Comparing methods with experiment: volume

### orthorhombic perovskite NaCoF3
| source | value | notes |
|---|---|---|
| r2SCAN+U | 11.7 Å³/atom | calculated |
| DFT-r2SCAN | 11.59 Å³/atom | calculated |
| DFT-HSE06 | 11.9 Å³/atom | calculated |
| DFT-PBE | 12.21 Å³/atom | calculated |
| PBE+U | 12.2 Å³/atom | calculated |
| measured | 11.83 Å³/atom | 293 K, diffraction |

### C8H10N2O3 (Cc)
| source | value | notes |
|---|---|---|
| DFT (LDA) | 8.437 Å³/atom | calculated |
| r2SCAN+rVV10 | 9.08 Å³/atom | calculated |
| r2SCAN+D3(BJ) | 9.222 Å³/atom | calculated |
| rVV10 | 9.217 Å³/atom | calculated |
| measured | 10.17 Å³/atom | 223 K, diffraction |

### Cs4CdNi3F12 (R-3m)
| source | value | notes |
|---|---|---|
| DFT-PBEsol | 16.35 Å³/atom | calculated |
| DFT-r2SCAN | 16.64 Å³/atom | calculated |
| DFT-PBE | 17.55 Å³/atom | calculated |
| PBE+U | 17.44 Å³/atom | calculated |
| r2SCAN+U | 16.69 Å³/atom | calculated |
| measured | 16.70 Å³/atom | diffraction |

### MnRuAs (P-62m)
| source | value | notes |
|---|---|---|
| DFT-r2SCAN | 14.76 Å³/atom | calculated |
| MACE-MPA-0 (machine-learned potential) | 14.96 Å³/atom | calculated |
| DFT-PBE | 14.8 Å³/atom | calculated |
| DFT-PBEsol | 14.25 Å³/atom | calculated |
| SevenNet-0 (machine-learned potential) | 14.9 Å³/atom | calculated |
| measured | 14.76 Å³/atom | diffraction |

### Tl2Re3Se6 (C2/c)
| source | value | notes |
|---|---|---|
| r2SCAN+rVV10 | 23.9 Å³/atom | calculated |
| r2SCANh | 24.53 Å³/atom | calculated |
| DFT-r2SCAN | 24.64 Å³/atom | calculated |
| measured | 23.44 Å³/atom | diffraction |

### C10H14CdN8O2 (P-1)
| source | value | notes |
|---|---|---|
| r2SCAN+rVV10 | 10.01 Å³/atom | calculated |
| measured | 11.07 Å³/atom | 293 K, diffraction |

### Ce2Zn6Ge3 (P-62m)
| source | value | notes |
|---|---|---|
| DFT-r2SCAN | 18.79 Å³/atom | calculated |
| measured | 19.10 Å³/atom | diffraction |

### LaPd2Al3 (P6/mmm)
| source | value | notes |
|---|---|---|
| PET-OMat-S (machine-learned potential) | 18.78 Å³/atom | calculated |
| DFT-r2SCAN | 18.58 Å³/atom | calculated |
| DFT-HSE06 | 18.58 Å³/atom | calculated |
| DFT-PBEsol | 18.21 Å³/atom | calculated |
| DFT (LDA) | 17.75 Å³/atom | calculated |
| measured | 18.51 Å³/atom | diffraction |